[DFT-PBE] MnFePt2 (I-4m2): lattice constant a = 3.776 Å, lattice constant c = 8.016 Å, density = 14.55 g/cm³, mean distance to the nearest neighbour = 2.670 Å, shortest distance from Mn to its first shell of neighbours = 2.670 Å, longest distance from Mn to its first shell of neighbours = 2.753 Å
[DFT-PBE] scheelite SrWO4 (I4_1/a), at 8 GPa: lattice constant a = 5.336 Å, lattice constant c = 11.60 Å, density = 6.744 g/cm³, mean distance to the nearest neighbour = 1.911 Å, shortest distance from W to its first shell of neighbours = 1.791 Å, longest distance from W to its first shell of neighbours = 1.791 Å [experimental value: SrWO4 (H0_4 type, I41/a) at ambient pressure: a = 5.41, c = 11.92 Å; SrWO4 (scheelite, I41/a) at ambient pressure: density 6.35 g/cm³ (calculated from X-ray cell)]
[PBE+D3(BJ)] AgO4I (I-42m), +2% biaxial strain in the (001) plane: lattice constant a = 5.314 Å, density = 5.061 g/cm³, strain normal to the (001) plane = -2.378 % [experimental value: unstrained AgO4I (I41/a): density 5.57 g/cm³]
[DFT-PBE] Zr4CoAu (I422): lattice constant a = 6.667 Å, lattice constant c = 5.342 Å, density = 8.683 g/cm³, mean distance to the nearest neighbour = 2.783 Å
[r²SCAN+D3(BJ)] HfSnS4 (P-3m1), -0.8% uniaxial strain along [11-20]: lattice constant a = 3.636 Å, lattice constant c = 11.83 Å, density = 5.242 g/cm³, mean distance to the nearest neighbour = 2.545 Å, shortest distance from S to its first shell of neighbours = 2.533 Å, longest distance from S to its first shell of neighbours = 2.567 Å
[DFT-r2SCAN] HfTi2N3 (P-3m1): lattice constant a = 3.080 Å, lattice constant c = 14.95 Å, density = 8.550 g/cm³, mean distance to the nearest neighbour = 2.161 Å
[DFT-PBEsol] TaAs2 (C2/m), +0.8% biaxial strain in the (010) plane: lattice constant a = 9.420 Å, lattice constant b = 3.356 Å, lattice constant c = 7.817 Å, density = 10.23 g/cm³, mean distance to the nearest neighbour = 2.608 Å, shortest distance from Ta to its first shell of neighbours = 2.660 Å [experimental value: TaAs2 (C2/m): a = 9.35, b = 3.388, c = 7.76 Å (on the paper's own axes); unstrained TaAs2 (NbAs2 type, C2/m): density 10.34 g/cm³ (X-ray density, X-ray diffraction)]
[PBE+D3(BJ)] MoReS4 (P-6m2), at 2 GPa: lattice constant a = 3.114 Å, lattice constant c = 11.72 Å, density = 6.926 g/cm³, mean distance to the nearest neighbour = 2.392 Å, shortest distance from Re to its first shell of neighbours = 2.393 Å, longest distance from Re to its first shell of neighbours = 2.393 Å